DFT results

optB88-vdW run on HfRh6Ge3P (P-6m2), point defect Ga_Ge, substitution level 1/9 (remark: doubtful: it includes the strain energy of another functional's geometry) finished: energy of substitution = -0.26 eV
PBEsol run on GeSi3 (P-4m2), (1 0 0) face, film thickness: 13.6 Å, termination: H finished: EA = 3.76 eV
PBEsol run on Sc2Zn (Pnma), (1 0 0) face, 9.2 Å slab finished: workfunction = 2.97 eV
HISS run on Si3Ge2Sn (I-4m2), (1 0 0) face, film thickness: 6.0 Å, termination: H finished: EA = 3.10 eV
DD-RSH-CAM run on Ag3VS3Se (R3m), neutral Ag interstitial, 32-atom cell (remark: doubtful) finished: calculated largest spacing between adjacent energy levels near the Fermi level = 2.134 eV
r²SCAN run on Pb2SeTe (P2/m), Sb substituting for Se (site 2 of 2), 1 in 6 finished: lattice parameter a = 7.778 Å, b-axis length = 4.478 Å, c-axis length = 11.10 Å, average nearest-neighbor distance at the 6-coordinate dopant site = 3.151 Å, relative change in mean atomic volume = 0.450 %
HSE12s run on Sn8Si7C (P1), point defect Bi_Si (site 7 of 7), substitution level 1/14 finished: near-Fermi-level density of states (DOS, window half-width ≈ 0.4 eV) = 0.126 states/eV per atom
BEEF-vdW run on ZrCuGe (P4/nmm), (0 0 1) face, 6.7 Å slab finished: near-Fermi-level density of states (DOS, window half-width ≈ 0.2 eV) = 0.939 states/eV per atom
r2SCAN+SOC run on HfTa2Nb2C5 (C2/m) finished: near-Fermi-level density of states (DOS, window half-width ≈ 0.4 eV) = 0.303 states/eV per atom
PBEsol run on PtNi3B2 (Fmm2) finished: volume per atom = 9.5 Å^3/atom
HSE06 run on Au2Cu3Al2, slab model of the (001) surface, about 13 Å thick, orientation given in the ordered crystal's axes, with silicon in place of the outermost aluminum finished: workfunction = 5.19 eV
r2SCAN+D3(BJ) run on Cu9Al2Ge (P4/mmm), neutral Cu vacancy (site 1 of 4), 48-atom cell finished: near-Fermi-level density of states (DOS, window half-width ≈ 0.4 eV) = 0.281 states/eV per atom
PBEsol run on Hf5Si3 (P63/mcm), point defect Bi_Si, substitution level 1/12 finished: near-Fermi-level density of states (DOS, window half-width ≈ 0.4 eV) = 0.518 states/eV per atom
HSE06 run on CoCl3 (P-31m), ultrathin sheet, N = 3 layers finished: ionization potential = 8.28 eV
HSE06 run on VMoO5 (P4/n) (remark: doubtful) finished: calculated largest spacing between adjacent energy levels near the Fermi level = 2.463 eV [measured: band gap = 1.6 eV (photoacoustic spectroscopy)]
rVV10 run on MgBrAt (C2/m) finished: effective mass of electrons = 0.19 m_0